First-principles data

AgNbWO6 [P-421m]
functional: DFT-LDA
remark: doubtful: it includes the strain energy of another functional's geometry
formation enthalpy: -2.29 eV per atom

LiHF2 [#166]
functional: HSE06 hybrid DFT
formation enthalpy: -2.42 eV per atom
lab value: formation enthalpy = -942.5 kJ/mol (298.15 K, National Bureau of Standards evaluation of thermochemical data)

GePb8C3 [#156]
functional: PET-OMAD-S (machine-learned potential)
formation enthalpy: 0.85 eV per atom

SnPbSSe [Pmmn]
functional: PET-OMat-S (machine-learned potential)
formation enthalpy: -0.48 eV per atom